With rigid-ion Morse (force field), we obtain for Mg3Zn5O8 (P3m1) (+1% uniaxial strain along [1-100]) a volume per atom of 11.8 A^3/atom. Calculations on ordered Cd$_{0.5}$Zn$_{0.5}$Te (P3m1, trigonal) with PET-OMat-S (machine-learned potential) yield a volume per atom of 32.9 A^3/atom. Calculations on GeHfO4 (Cmmm) (-1.6% uniaxial strain along [001]) with SevenNet-l3i5 (machine-learned potential) yield a volume per atom of 11.2 A^3/atom. As measured, unstrained GeHfO4 (I41/a) has a volume of 10.34 Å³/atom (diffraction). Calculations on Sn2Pt2S7Se (Cm) (-1.5% uniaxial strain along [100]) with SevenNet-l3i5+D3(BJ) (machine-learned potential) yield a volume per atom of 20.3 A^3/atom. Calculations on Al1 In6 P7 (I$\bar{4}$m2, tetragonal) with MACE-MPA-0 (machine-learned potential) yield a volume per atom of 25.7 A^3/atom. Calculations on As2 Ga1 In2 N1 (P3m1, trigonal) with DFT-PBE yield a volume per atom of 23.4 A^3/atom. With DFT-PBEsol, we obtain for ordered Ge$_{0.625}$Si$_{0.375}$ (P3m1, trigonal) (under uniaxial strain of +0.8% in the [1$\bar{1}$00] direction) a volume per atom of 21.9 A^3/atom. Calculations on willemite-II Si3N4 (I-43d) (+2% uniaxial strain along [001]) with SevenNet-0 (machine-learned potential) yield a volume per atom of 9.8 A^3/atom. Experimentally, unstrained Si3N4 (P63/m) has a volume of 10.40 Å³/atom (295 K, diffraction). With DFT-r2SCAN, we obtain for CdZnSeTe (P3m1) a volume per atom of 28.7 A^3/atom. With DFT-PBEsol, we obtain for In4AlP5 (Cm) (-2.25% uniaxial strain along [010]) a volume per atom of 24.0 A^3/atom. With DFT-PBE, we obtain for BaMgTe4 (P21/c) a volume per atom of 36.5 A^3/atom. Calculations on CdZnSe2 (P3m1) with rSCAN yield a volume per atom of 25.7 A^3/atom. Calculations on Pb (Fm-3m) with DFT-PBE yield a volume per atom of 32.1 A^3/atom. Experimentally, it has a volume of 30.32 Å³/atom (diffraction). With GFN1-xTB (tight binding), we obtain for δ′-dititanium nitride (I4$_{1}$/amd, tetragonal) a volume per atom of 12.3 A^3/atom. Experimentally, it has a volume of 12.58 Å³/atom (diffraction). With DFT-PBEsol, we obtain for Al3Ga3N4As2 (P3m1) a volume per atom of 14.2 A^3/atom. Calculations on Cd4 S1 Se2 Te1 (Cm, monoclinic) with PET-OMAD-S (machine-learned potential) yield a volume per atom of 28.6 A^3/atom.